DFT results

Calculations on MgAuP in P63/mmc with r²SCAN yield a DOS within ~0.2 eV of E_F of 0.140 states/eV per atom.
With GGA-PBEsol, we obtain for cubic Ti2MoCo in Fm-3m a DOS within ~0.2 eV of E_F of 0.972 states/eV per atom and a Fermi-surface average of v_F of 3.080 10⁵ m/s.
With LDA (VWN), we obtain for hexagonal MoTaS4 in P-6m2 a DOS within ~0.2 eV of E_F of 0.409 states/eV per atom.
With r²SCAN, we obtain for rhombohedral MoSi4C5 in R3m ((0001) biaxial strain, ε = -0.5%) a DOS within ~0.2 eV of E_F of 0.135 states/eV per atom, a strain energy of 1.049 meV atom⁻¹ and an average in-plane stress (σ_xx + σ_yy)/2 (tensile > 0) of -2.962 GPa.
Calculations on tetragonal MgMnSi in P4/nmm (uniaxial strain ε = +1.2% along [001]) with rVV10 yield a DOS within ~0.2 eV of E_F of 0.547 states/eV per atom, a spin polarization near E_F of -5.31 %, a maximum local spin moment of 1.858 μB, a spin-orbit-induced magnetic anisotropy energy (positive for an easy axis) of 0.078 meV atom⁻¹, a magnetocrystalline anisotropy constant K (K > 0 for an easy axis) of 0.801 MJ/m³ and an orbital magnetic moment μ_L of the most magnetic species of 0.031 μB.
Calculations on RuCoIr6 in P4/mmm (at 2.5 GPa) with LAK yield a DOS within ~0.2 eV of E_F of 1.035 states/eV per atom.
With rev-vdW-DF2, we obtain for hexagonal Ba2PdNiSb2 in P-6m2 a DOS within ~0.2 eV of E_F of 0.886 states/eV per atom, a spin polarization near E_F of -10.27 % and a maximum local spin moment of 0.153 μB.
Calculations on RhCo2 in Fd-3m with r²SCAN yield a DOS within ~0.2 eV of E_F of 0.700 states/eV per atom, a spin polarization near E_F of -66.55 %, a G_Hill of 97.99 GPa, a Young's modulus (Voigt–Reuss–Hill average) of 257.1 GPa, a C11 of 332.8 GPa and a C12 of 174.8 GPa.
With MS-PBEl, we obtain for TiCuB in P-3m1 (-1.5% biaxial strain in the (0001) plane) (remark: doubtful: the average over energy may be far from the value at the Fermi level itself, and can even change the other way) a DOS within ~0.2 eV of E_F of 0.501 states/eV per atom.
With r2SCAN+SOC, we obtain for Hf5WZn2 in I4/mmm a DOS within ~0.2 eV of E_F of 0.868 states/eV per atom.
Calculations on monoclinic PtTaNbTe6 in Cm with vdW-DF-C09 yield a DOS within ~0.2 eV of E_F of 0.259 states/eV per atom.
With r²SCAN, we obtain for SrCaIrPtSn4 in Amm2 (+1% biaxial strain in the (001) plane) a DOS within ~0.2 eV of E_F of 0.372 states/eV per atom, a strain energy of 2.557 meV atom⁻¹ and an average in-plane stress (σ_xx + σ_yy)/2 (tensile > 0) of 1.655 GPa.
Calculations on AlGa in R-3m (-1.5% biaxial strain in the (0001) plane) with HSE yield a DOS within ~0.2 eV of E_F of 0.335 states/eV per atom and a Fermi-surface average of v_F of 16.03 10⁵ m/s.
With AM05, we obtain for ScHfAu4 in C2/m (+4.5% shear strain between [001] and [010]) a DOS within ~0.2 eV of E_F of 0.228 states/eV per atom.
With GGA-PBEsol, we obtain for tetragonal Ag4Al3 in I4mm (remark: doubtful) a DOS within ~0.2 eV of E_F of 0.373 states/eV per atom.
With r²SCAN, we obtain for V2Rh2In in I4/mmm (on the lattice of Ta2Rh2In) a DOS within ~0.2 eV of E_F of 0.891 states/eV per atom.
With vdW-DF-cx, we obtain for tetragonal Cu3Ge in I4/mmm a DOS within ~0.2 eV of E_F of 0.266 states/eV per atom and a Fermi-surface average of v_F of 8.424 10⁵ m/s.
Calculations on cubic WMn2 in Fd-3m with GGA-PBEsol yield a DOS within ~0.2 eV of E_F of 1.182 states/eV per atom.
With GGA-PBEsol, we obtain for rhombohedral Zr4Ir2Co in R-3m (under 16 GPa pressure) a DOS within ~0.2 eV of E_F of 0.782 states/eV per atom, a spin polarization near E_F of 13.02 % and a maximum local spin moment of 0.651 μB.
Calculations on tetragonal Nb2Pd3Ag in P4mm with r²SCAN yield a DOS within ~0.2 eV of E_F of 0.639 states/eV per atom.
With PBEsol+SOC, we obtain for orthorhombic ZrCuAl in Imma a DOS within ~0.2 eV of E_F of 1.187 states/eV per atom.
Calculations on trigonal Cr4Mn2CAs in P-3m1 with DFT-LDA yield a DOS within ~0.2 eV of E_F of 1.058 states/eV per atom.
With SCAN, we obtain for cubic ordered Nb3Al0.5Ga0.5 in Pm-3 a DOS within ~0.2 eV of E_F of 1.308 states/eV per atom.
With HISS, we obtain for hexagonal BaPb5 in P6/mmm a DOS within ~0.2 eV of E_F of 0.376 states/eV per atom.
With MS-B86bl, we obtain for cubic Fe3Al in Fm-3m (uniaxial strain ε = -0.75% along [110]) (remark: doubtful: the cells may differ in a second way, such as a distortion that only some of them made, so their differences needn't come from the stated change) a DOS within ~0.2 eV of E_F of 0.582 states/eV per atom, a Fermi-surface average of v_F of 3.707 10⁵ m/s, a spin polarization near E_F of -25.67 %, a maximum local spin moment of 2.458 μB, a strain energy of -18.02 meV atom⁻¹ and a longitudinal stress in uniaxial tension (+) or compression (−) of 4.743 GPa. Measurements on unstrained Fe3Al (D03, Fm-3m) find an ordered moment of 1.46 μB (for Fe, Fe1 site).
With r2SCAN+rVV10, we obtain for B2 RhIn (under uniaxial strain of +1.5% in the [111] direction, other dimensions fixed) a DOS within ~0.2 eV of E_F of 0.589 states/eV per atom, a Fermi-surface average of v_F of 3.876 10⁵ m/s, a strain energy of 3.092 meV atom⁻¹ and a longitudinal stress in uniaxial tension (+) or compression (−) of 3.991 GPa.
Calculations on tetragonal Sc3CoZn2 in P4/mmm with GGA-PBEsol (remark: doubtful) yield a DOS within ~0.2 eV of E_F of 0.721 states/eV per atom and a maximum local spin moment of 0.634 μB.
With GGA-PBEsol, we obtain for tetragonal BaFe2Se4 in I4/m ((001) biaxial strain, ε = +1.5%) (remark: not the ground state) a DOS within ~0.2 eV of E_F of 0.719 states/eV per atom, a spin polarization near E_F of -36.75 %, a maximum local spin moment of 0.660 μB, a strain energy of 2.231 meV atom⁻¹ and an average in-plane stress (σ_xx + σ_yy)/2 (tensile > 0) of 1.173 GPa. Experimentally, BaFe2Se4 (I4/m) has an ordered moment of 2.09 μB (for Fe, at 2 K, by neutron diffraction, on a powder).
Calculations on tetragonal Ti3Fe2Pd in P4/mmm ((001) biaxial strain, ε = +3%) with SG4 yield a DOS within ~0.2 eV of E_F of 0.891 states/eV per atom, a strain energy of 16.34 meV atom⁻¹ and an average in-plane stress (σ_xx + σ_yy)/2 (tensile > 0) of 5.791 GPa.
Calculations on tetragonal Ca6Mg2CN in P4/mmm (under 2 GPa pressure) with optPBE-vdW yield a DOS within ~0.2 eV of E_F of 0.929 states/eV per atom.
With GGA-PBEsol, we obtain for orthorhombic CSi4 in Imm2 a DOS within ~0.2 eV of E_F of 0.090 states/eV per atom, a G_Hill of 72.45 GPa, a Young's modulus (Voigt–Reuss–Hill average) of 178.1 GPa, a VRH Poisson's ratio of 0.229, an empirical Vickers hardness estimate of 10.94 GPa and an aggregate compressional wave velocity V_P of 8.763 km s⁻¹.
Calculations on tetragonal CuBeSe2 in I-42d with BEEF-vdW yield a DOS within ~0.2 eV of E_F of 0.730 states/eV per atom.